{"formula": "chalcopyrite lithium indium disulfide", "sg": "I-42d", "xc": "PET-OMat-S (machine-learned potential)", "enthalpy of formation [eV atom⁻¹]": -1.0}
{"formula": "orthorhombic AuLa", "sg": "Cmcm", "case": "shear strain of +4.5% between the [100] and [001] directions", "xc": "PET-OMAD-S (machine-learned potential)", "remark": "doubtful: it relaxed to a cell whose proportions differ from the given one's by over 8%", "energy relative to the unstrained structure [meV atom⁻¹]": 3.760, "shearing stress [GPa]": 1.024}
{"formula": "LaPdFeGe2", "sg": "F222", "case": "-0.8% biaxial strain in the (001) plane", "xc": "DFT-PBEsol", "volume per atom [Å^3/atom]": 18}
{"formula": "cubic diamond (carbon)", "case": "under 4 GPa", "observed": "C (Fd-3m) at ambient pressure: volume 5.67 Å³/atom (diffraction)", "xc": "DFT (r2SCAN)", "volume per atom [Å^3/atom]": 6}
{"formula": "orthorhombic As3BGa2", "sg": "Imm2", "xc": "DFT-PBE", "electron effective mass m* [mₑ]": 0.25}
{"formula": "tetragonal Hf2O8SiSn", "sg": "I-4m2", "xc": "PET-OMat-S (machine-learned potential)", "lowest zone-center optical phonon frequency (negative if imaginary) [cm-1]": 22.25}
{"formula": "Li2MgC2O6", "sg": "R-3", "xc": "DFT-PBEsol", "lowest zone-center optical phonon frequency (negative if imaginary) [cm-1]": 119.1, "mean clamped-ion dielectric constant": 2.698, "mean long-wavelength refractive index": 1.643, "birefringence (n_e − n_o)": -0.169}
{"formula": "tetragonal Ba2O6PbZr", "sg": "P4/mmm", "xc": "DFT (r2SCAN)", "volume per atom [Å^3/atom]": 15}
{"formula": "tetragonal Cd3SSe2", "sg": "I-4m2", "xc": "Stillinger-Weber (force field)", "C44 [GPa]": 38.97, "VRH Poisson's ratio": 0.246, "longitudinal sound velocity v_l (polycrystalline) [km s⁻¹]": 4.312, "transverse elastic wave velocity in the polycrystal [km s⁻¹]": 2.504, "θ_D from the mean sound velocity [K]": 276.7}
{"formula": "hcp copper", "sg": "P63/mmc", "case": "ε_biax = -0.8% in the (0001) plane", "observed": "unstrained Cu (Fm-3m): volume 11.49 Å³/atom (180 K, diffraction)", "xc": "DFT-PBEsol", "volume per atom [Å^3/atom]": 11}
{"formula": "tetragonal AgLa2Sb4Zn", "sg": "P-4m2", "case": "-3% (001) biaxial strain, out-of-plane dimension fixed", "xc": "RPBE", "DOS within ~0.2 eV of E_F [states/eV per atom]": 0.214, "energy relative to the unstrained structure [meV atom⁻¹]": 22.63, "average in-plane stress (tensile positive) [GPa]": -4.742}
{"formula": "tetragonal CN2Sr6Te", "sg": "P4/mmm", "xc": "DFT-PBEsol", "volume per atom [Å^3/atom]": 25}